Simulation summary

GaScB₂N₄ (P4̄2m), under uniaxial strain of +1.6% in the [110] direction, other dimensions fixed
functional: SevenNet-0 (machine-learned potential)
energy relative to the unstrained cell: 2.779 meV/atom
uniaxial stress, positive in tension: 6.014 GPa

ordered Cd₀.₅Zn₀.₅Se (R3m), ε_biax = +4.5% in the (0001) plane
functional: HSE06@PBE
calculated smallest direct gap: 1.334 eV
measured: unstrained Cd0.5Zn0.5Se (alloy, F-43m): band gap 2.1 eV (experimental value quoted from Adachi's 2009 compilation)

GeSnSe4, sheet, on the lattice of ZrSnSe4
functional: GGA-PBEsol
electron affinity: 5.73 eV

HgPbSeTe (R3m)
functional: DFT-LDA
calculated band gap: 0.32 eV

Ni₈CN (P4/mmm), collinear AFM, moments changing sign from one (100) plane to the next
functional: GGA-PBE
remark: doubtful
spin polarisation near the Fermi level: -40.36 %

CsGeI2Br (P4/mmm)
functional: r²SCAN+D3(BJ)
hole mass (harmonic mean over directions): 0.049 m_e

Zn₃S₂Te (P3m1)
functional: r²SCAN
hole mass (harmonic mean over directions): 0.294 m_e
shear modulus (Hill average): 30.97 GPa
Young's modulus (Hill average): 80.17 GPa
elastic constant C11: 113.0 GPa
elastic constant C12: 42.14 GPa

LaSi₂ (P6/mmm)
functional: r²SCAN
remark: doubtful
mean Fermi velocity: 5.584 10⁵ m/s